Relaxed structures from a DFT study of Mn on Pb's site in PbTiO3 (P4mm)

They can include metastable forms and reference structures, such as a clean host or a free molecule. Learned potentials proposed many of the starting structures, and made any amorphous part.

A periodic cell (MnO36Pb11Ti12, charge -1, net moment 4 μB), relaxed in HSE06 with forces of up to 0.11 eV/Å left:
60
Lattice="7.6846 -3.8423 4.4826 3.8423 7.6846 -4.4826 -3.8423 7.6846 4.4826" pbc="T T T"
Mn 3.85 7.693 -3.755
O 3.821 5.768 -2.813
Ti 5.782 5.749 -2.351
O 1.848 1.851 -0.61
O 1.891 5.771 -0.628
O 5.779 5.763 -0.629
O 1.905 9.611 -0.627
Pb 3.845 3.84 0.147
Pb 7.75 3.838 0.091
Pb -0.009 7.691 0.128
Pb 3.859 7.71 0.139
Pb 7.676 7.712 0.112
Pb 3.861 11.511 0.124
Pb -0.019 11.572 0.121
Pb -0.002 3.798 0.154
O 3.896 1.914 1.641
O 7.695 1.918 1.632
O 1.919 3.898 1.647
O 7.694 5.755 1.635
O 1.925 7.697 1.647
O 1.901 -0.061 1.66
O 5.792 -0.021 1.674
O -0.061 1.902 1.663
O 5.779 3.85 1.651
O 9.609 3.828 1.658
O -0.02 5.792 1.697
O 3.858 5.779 1.65
O 5.785 7.69 1.654
O -0.018 9.596 1.696
O 3.839 9.619 1.662
O 1.899 11.524 1.655
Ti 5.764 1.919 2.106
Ti 9.587 1.907 2.138
Ti 1.913 5.765 2.116
Ti 5.776 5.757 2.104
Ti 9.591 5.786 2.132
Ti 1.906 9.606 2.126
Ti 5.793 9.631 2.084
Ti 1.921 1.922 2.209
O 5.763 1.934 3.83
O 1.946 5.76 3.839
O 5.783 5.765 3.823
O 1.937 9.597 3.842
O 5.833 9.659 3.805
O 5.835 -1.985 3.855
O -1.996 5.826 3.869
O 1.935 1.936 4.001
Pb 3.832 3.83 4.558
Pb -0.05 7.684 4.629
Pb 3.832 7.668 4.591
O 3.859 1.93 6.105
O 5.753 3.85 6.129
O 1.927 3.856 6.106
O 3.851 5.761 6.115
O 5.751 0.02 6.176
O 0.013 5.745 6.17
O 5.753 7.675 6.166
Ti 5.749 1.95 6.638
Ti 5.74 5.735 6.638
Ti 1.954 5.752 6.623

A periodic cell (MnO36Pb11Ti12, net moment 3 μB), relaxed in DD-RSH-CAM with forces of up to 0.13 eV/Å left:
60
Lattice="7.6846 -3.8423 4.4826 3.8423 7.6846 -4.4826 -3.8423 7.6846 4.4826" pbc="T T T"
Mn 3.839 7.684 -3.081
O 3.841 5.808 -2.825
Ti 5.822 5.717 -2.381
O 1.887 5.727 -0.673
O 5.809 5.745 -0.674
O 1.899 9.641 -0.664
O 2 1.987 -0.633
Pb -0.022 3.807 0.091
Pb 7.749 3.847 0.093
Pb 3.863 3.861 0.08
Pb -0.022 7.685 0.133
Pb 3.854 7.701 0.135
Pb 7.672 7.716 0.109
Pb 3.873 11.514 0.113
Pb -0.014 11.565 0.105
O 1.876 0.003 1.643
O 5.764 0.004 1.638
O -0.003 1.878 1.647
O 3.843 1.917 1.635
O 7.685 1.923 1.649
O 1.907 3.844 1.639
O 5.762 3.837 1.633
O -0.004 5.758 1.645
O 3.836 5.753 1.649
O -0.001 9.608 1.649
O 9.648 3.843 1.655
O 7.686 5.75 1.659
O 1.906 7.685 1.66
O 5.771 7.682 1.663
O 3.839 9.612 1.667
O 1.912 11.531 1.664
Ti 5.762 1.922 2.094
Ti 9.548 1.86 2.105
Ti 1.98 1.984 2.086
Ti 5.75 5.75 2.106
Ti 1.908 5.766 2.097
Ti 9.553 5.818 2.114
Ti 1.913 9.601 2.111
Ti 5.772 9.613 2.164
O 5.697 -1.843 3.844
O 5.763 1.916 3.799
O 1.958 1.954 3.791
O 1.914 5.764 3.805
O 5.76 5.761 3.811
O 1.918 9.601 3.819
O -1.84 5.699 3.854
O 5.704 9.54 3.854
Pb 3.824 7.649 4.589
Pb -0.035 7.67 4.571
Pb 3.844 3.84 4.667
O 5.763 0.002 6.144
O 0.004 5.769 6.133
O 5.772 7.684 6.139
O 3.848 1.913 6.178
O 1.912 3.85 6.174
O 5.782 3.844 6.175
O 3.85 5.776 6.175
Ti 5.768 1.932 6.645
Ti 1.94 5.774 6.636
Ti 5.77 5.755 6.642

A periodic cell (MnO36Pb11Ti12, net moment 5 μB), relaxed in DD-RSH-CAM:
60
Lattice="7.6846 -3.8423 4.4826 3.8423 7.6846 -4.4826 -3.8423 7.6846 4.4826" pbc="T T T"
Mn 3.836 7.679 -3.807
O 3.838 5.787 -2.808
Ti 5.776 5.755 -2.351
O 1.854 1.852 -0.627
O 1.912 5.768 -0.638
O 5.77 5.764 -0.645
O 1.92 9.61 -0.643
Pb -0.018 3.811 0.136
Pb 7.743 3.84 0.127
Pb 3.857 3.856 0.132
Pb -0.005 7.691 0.146
Pb 7.682 7.697 0.143
Pb 3.85 7.704 0.163
Pb 3.846 11.52 0.152
Pb -0.016 11.563 0.152
O 3.839 1.909 1.645
O 3.844 5.761 1.65
O 1.892 -0.005 1.662
O 5.78 -0.01 1.677
O -0.005 1.892 1.661
O 7.692 1.927 1.657
O 1.91 3.841 1.651
O 5.751 3.842 1.654
O 9.629 3.843 1.669
O -0.01 5.775 1.692
O 7.693 5.753 1.658
O 1.928 7.691 1.667
O 5.776 7.697 1.675
O -0.009 9.592 1.701
O 3.85 9.621 1.684
O 1.908 11.531 1.672
Ti 1.93 1.931 2.105
Ti 5.767 1.919 2.11
Ti 9.594 1.909 2.14
Ti 1.909 5.766 2.115
Ti 5.766 5.758 2.115
Ti 9.595 5.777 2.134
Ti 1.912 9.607 2.141
Ti 5.794 9.634 2.143
O 5.833 -1.984 3.843
O 1.933 1.931 3.81
O 5.76 1.927 3.812
O 1.939 5.761 3.818
O 5.763 5.757 3.817
O 1.927 9.602 3.843
O 5.848 9.68 3.845
O -1.988 5.829 3.851
Pb 3.851 3.844 4.576
Pb -0.038 7.67 4.617
Pb 3.833 7.67 4.626
O 3.845 1.922 6.117
O 1.925 3.845 6.117
O 5.757 3.844 6.129
O 3.845 5.763 6.121
O 5.76 0.005 6.168
O 0.003 5.76 6.164
O 5.761 7.681 6.174
Ti 5.746 1.948 6.631
Ti 1.95 5.749 6.623
Ti 5.747 5.739 6.636
